DFT results

Q: What does r2SCAN+rVV10 give for LaO₆SrZr₂ [I4̄2m, no. 121]?
A: The cell volume per atom is 13.8 Å^3/atom.

In experiments on CaMnSn (P4/nmm), the volume is 25.13 Å³/atom (diffraction).
Task: estimate the HSE result for CaMnSn [P4/nmm, no. 129] (remark: not the ground state).
Answer: cell volume per atom 26.5 Å^3/atom

Q: What does MACE-MPA-0 (machine-learned potential) give for Al₄NP₂Sb [P4̄m2, no. 115] ((110) biaxial strain, ε = +1.6%)?
A: The cell volume per atom is 19.5 Å^3/atom.

Q: What does Stillinger-Weber (force field) give for CdHg₂Te₃ [P3m1, no. 156]?
A: The cell volume per atom is 33.8 Å^3/atom.

Experimentally, unstrained InP (F-43m) has a volume of 25.27 Å³/atom (diffraction).
Task: estimate the r²SCAN result for wurtzite indium phosphide [P6₃mc, no. 186] ((101̄0) biaxial strain, ε = -3%).
Answer: cell volume per atom 24.8 Å^3/atom

Q: What does Stillinger-Weber (force field) give for Hg₄S₃Se₃Zn₂ [P1, no. 1]?
A: The cell volume per atom is 24.7 Å^3/atom.

Q: What does MACE-MPA-0 (machine-learned potential) give for CIr₂ [Pnnm, no. 58]?
A: The cell volume per atom is 12.3 Å^3/atom.

Task: estimate the PET-OMat-S (machine-learned potential) result for Au₄ScSn [P6/mmm, no. 191].
Answer: cell volume per atom 20.0 Å^3/atom

Q: What does B3LYP give for Lu₃NbO₇ [Cmcm, no. 63]?
A: The cell volume per atom is 12.9 Å^3/atom.

Q: What does rVV10 give for Hf₃S₄Te₂ [C2/m, no. 12]?
A: The cell volume per atom is 26.8 Å^3/atom.

Task: estimate the r2SCAN+rVV10 result for S₅Se₃TiZr₃ [P3m1, no. 156].
Answer: cell volume per atom 23.3 Å^3/atom

Task: estimate the WC result for Ca3AlN3 [P4/mmm].
Answer: cell volume per atom 15.9 Å^3/atom

Task: estimate the r²SCAN result for B₂GaP₃ [P3m1, no. 156] (external pressure of 4 GPa).
Answer: cell volume per atom 13.9 Å^3/atom

Task: estimate the r²SCAN result for Ni₂Si₂V [I4/mmm, no. 139].
Answer: cell volume per atom 12.3 Å^3/atom

Experimentally, unstrained ZrTe (P-6m2) has a volume of 23.68 Å³/atom (diffraction).
Task: estimate the GGA-PBEsol result for ZrTe [P-6m2] (+1.6% biaxial strain in the (10-10) plane).
Answer: cell volume per atom 23.7 Å^3/atom

Q: What does Stillinger-Weber (force field) give for Cd₄S₂SeTe [Pm, no. 6]?
A: The cell volume per atom is 27.6 Å^3/atom.

Task: estimate the LDA result for CaLaIrCu [P3m1].
Answer: cell volume per atom 22.9 Å^3/atom

Experiment gives Ba2LaNbO6 (C2/m) a volume of 16.10 Å³/atom (diffraction).
Q: What does revTPSS give for Ba₂LaNbO₆ [R3̄, no. 148]?
A: The cell volume per atom is 16.3 Å^3/atom.

Task: estimate the r²SCAN result for O₇Sc₂Ti₂ [C2/m, no. 12].
Answer: cell volume per atom 13.1 Å^3/atom

Q: What does r²SCAN give for Mg4N2BrI [R-3m]?
A: The cell volume per atom is 16.4 Å^3/atom.

Task: estimate the r²SCAN result for Ag₄CsKRb₂Te₄ [C2/m, no. 12].
Answer: cell volume per atom 34.9 Å^3/atom

Task: estimate the GGA-PBEsol result for HfO₉Pb₃Zr₂ [P3m1, no. 156].
Answer: cell volume per atom 14.4 Å^3/atom

Q: What does r²SCAN give for CNRuTi [I4̄m2, no. 119]?
A: The cell volume per atom is 9.8 Å^3/atom.

Task: estimate the HISS result for Mg₂Sn₂Sr [I4/mmm, no. 139].
Answer: cell volume per atom 29.1 Å^3/atom